Simulation summary

In4GaP3As2(1 0 0) slab (space group No. 44), t_film = 8.3 Å by HSE06 hybrid DFT => IP 5.56 eV
In4Ga4P7As (space group Cm), Pb substituting for In (site 1 of 4), 1 in 12 by PBEsol+D3 (remark: doubtful: it includes the strain energy of another functional's geometry) => substitutional energy 1.56 eV
YCuSi3(1 1 0) slab (space group No. 10), t_film = 8.4 Å by r2SCAN meta-GGA => surface energy γ 1.01 J/m2
Sc7BiTe2Se2 (space group No. 1), two dopants in close proximity by DFT-LDA => density of states within about 0.4 eV of the Fermi energy 0.930 states/eV per atom
YScIn2N4 (space group No. 119) by r2SCAN meta-GGA => ΔE_f -0.99 eV atom⁻¹
Ti2ZnN, (10-10) film, about 13 Å thick, with Zr for the outermost Ti by HSE06 hybrid DFT => density of states within about 0.2 eV of the Fermi energy 0.364 states/eV per atom
MnGa4Al (space group No. 140), neutral Al-on-Mn antisite defect, pure-element reservoirs, 24-atom supercell by DFT (PBEsol) => formation energy 0.58 eV
Ru2IrO6 (space group P-3m1), (0001) surface, 8.2 Å film by DFT (PBEsol) => surface energy γ 1.23 J/m2
Mo7Ni (space group No. 229), Co-for-Ni substitution, site fraction 1/4 by r2SCAN meta-GGA => density of states within about 0.4 eV of the Fermi energy 0.804 states/eV per atom, spin polarization near the Fermi level 1.38 %, maximum local spin moment 1.821 μB
ordered Sc0.5Ga0.5N(0 1 0) slab (space group No. 12), t_film = 7.7 Å by BEEF-vdW (remark: doubtful: it includes the strain energy of another functional's geometry) => surface energy γ 2.27 J/m2
TiTa (space group No. 129) by r2SCAN meta-GGA => mean atomic volume 17.6 Å^3/atom
InGa2Al3P6 (space group No. 5) by HSE06 hybrid DFT => calculated VBM–CBM gap 2.29 eV
Ge3C2 (space group Imm2) by r2SCAN meta-GGA => cell parameter a 3.357 Å, b-axis lattice constant 17.05 Å, lattice parameter c 4.779 Å, crystallographic density D_x 5.875 g/cm³, avg. NN distance r_NN 2.031 Å, minimum interatomic distance 1.986 Å
SrIr2In2(1 0 0) slab (space group No. 129), t_film = 9.0 Å by r2SCAN meta-GGA => avg. NN distance r_NN 2.682 Å, slab thickness between the outermost nuclei 7.939 Å, minimum interatomic distance 2.524 Å
WRu12 (space group Im-3), (001) surface, 3.6 Å film by DFT (PBEsol) => work function Φ 4.74 eV
MgV2O4 (space group No. 141) by optB88-vdW (remark: not the ground state) => density of states within about 0.4 eV of the Fermi energy 0.636 states/eV per atom, spin polarization near the Fermi level 77.55 %, maximum local spin moment 1.750 μB [observed: ordered moment = 0.7 μB (for V, neutron diffraction)]
NiAl8 (space group No. 139) by v2-sregTM => density of states within about 0.4 eV of the Fermi energy 0.429 states/eV per atom
MgYNi4 (space group No. 216), neutral Mg vacancy, 24-site supercell by r2SCAN meta-GGA => density of states within about 0.4 eV of the Fermi energy 0.835 states/eV per atom
Zr4GeC2S (space group No. 187) by r2SCAN meta-GGA => ΔE_f -1.26 eV atom⁻¹
CuGaOS(0 0 1) slab (space group No. 14), t_film = 5.9 Å by DFT (PBEsol) => electron affinity χ 3.79 eV
Mo3ReS6Se2 (space group No. 44) by r2SCAN+D3(BJ) => density of states within about 0.4 eV of the Fermi energy 0.260 states/eV per atom
Ni3CuAl2 (space group Cmmm), (100) surface, 5.2 Å film by HSE06 hybrid DFT (remark: doubtful: the k-mesh, or the interpolation on it, may be too coarse) => work function Φ 4.48 eV
AlB3P2As2 (space group No. 156), neutral As vacancy (3-fold site), 32-site supercell by TASK => density of states within about 0.4 eV of the Fermi energy 0.053 states/eV per atom
Zr3Pt4Sb4 (space group No. 121) by r2SCAN meta-GGA => cell parameter a 6.382 Å, lattice parameter c 12.54 Å